Within HSE06 hybrid DFT, rock-salt TmTe (space group Fm-3m) (4f electrons in the valence) is found to have a volume of 33.0 Å³ per atom. As measured, it has a volume of 27.57 Å³/atom (diffraction).
sodium β-alumina (Al11NaO17) was studied in optB86b-vdW, where its bulk modulus equals 156 GPa. Experimentally, it has a bulk modulus of 150 GPa (beta alumina, ceramic, nominal composition).
α-Li2O was studied in HSE06 hybrid DFT, where its isotropic shear modulus equals 75.4 GPa, its isotropic Young's modulus equals 176 GPa, its isotropic Poisson's ratio equals 0.168, its elastic constant C11 equals 220 GPa, its elastic constant C12 equals 22.5 GPa and its elastic constant C13 equals 22.5 GPa. When it is measured, the Young's modulus is 140 GPa (ceramic), the C11 is 216 GPa and the C12 is 21.5 GPa (300 K, inelastic neutron scattering).
Within PBEsol-1/2, rock-salt MnO (space group Fm-3m) (on the r2SCAN+U structure) is found to have a theoretical band gap of 2.35 eV. When MnO (Fm-3m) is measured, the band gap is 3.6 eV (manganosite).
rhombohedral Bi2Te3 (space group R-3m, rhombohedral) (on the r2SCAN+rVV10 structure) was studied in G0W0 from r²SCAN, where its theoretical band gap equals 0.91 eV. As measured, Bi2Te3 (R-3m) has a band gap of 0.15 eV (0 K).
Within rev-vdW-DF2, YSi2 (space group P6/mmm) is found to have a lattice constant a of 4.093 Å and a lattice constant c of 3.931 Å. Experimentally, it has a = 3.83, c = 4.14 Å (diffraction).
Within HSE06 hybrid DFT, wurtzite GaN (space group P63mc, hexagonal) is found to have a static dielectric constant of 9.6. As measured, it has a static permittivity of 9 (hexagonal, 298 K).
YLiF4 (space group I41/a, tetragonal) was studied in vdW-DF2, where its elastic constant C33 equals 151 GPa, its elastic constant C44 equals 37.8 GPa and its elastic constant C66 equals 26.5 GPa. In the lab, it shows a C33 of 156 GPa (tetragonal, single crystal, 298 K), a C44 of 40.9 GPa (single crystal) and a C66 of 17.7 GPa (ultrasonic).
rock salt RbH (space group Fm-3m, cubic) was studied in revTPSS, where its formation energy equals -0.22 eV per atom. In the lab, it shows a formation enthalpy of -52.3 kJ/mol (powder, tabulated standard enthalpy of formation).
Within rVV10, ceria (CeO2) (space group Fm-3m, cubic) (remark: without LO-TO splitting) is found to have a highest zone-center phonon of 422 cm⁻¹. As measured, it has a highest zone-centre phonon of 464 cm⁻¹ (cubic fluorite, ceramic, 300 K, Raman scattering).
hexagonal perovskite Ta4Ba5O15 was studied in r²SCAN0, where its theoretical band gap equals 5.73 eV. Measurements on it find a band gap of 3.98 eV (powder, UV-vis diffuse reflectance).
CrCl3 (space group C2/m) was studied in vdW-DF3-opt2, where its volume equals 21.9 Å³ per atom. In the lab, CrCl3 (P3212) shows a volume of 22.60 Å³/atom (diffraction).
Within r²SCAN+U+rVV10 with independent particles and r²SCAN+U+rVV10's gap, at long wavelengths, CdI2-type CoBr2 (on the r2SCAN+U+rVV10 structure) is found to have a refractive index of 2.12 and a birefringence of 0.0712.
Within AFQMC, NaI (space group Fm-3m, cubic) (on the r2SCAN+rVV10 structure) (remark: in a supercell of 8 atoms, carried to the infinite crystal by the RPA) is found to have a volume of 33.0 Å³ per atom. Experiment gives NaI (Fm-3m) a volume of 33.90 Å³/atom (diffraction).
Within AM05, GaNb4S8 (space group F-43m) is found to have a volume of 18.9 Å³ per atom. Experiment gives it a volume of 19.15 Å³/atom (50 K, diffraction).
NaBrO3 (space group P213) was studied in DFT (PBEsol), where its bulk modulus equals 29 GPa. Measurements on it find a bulk modulus of 30.9 GPa (single crystal, 298 K, from single-crystal elastic constants).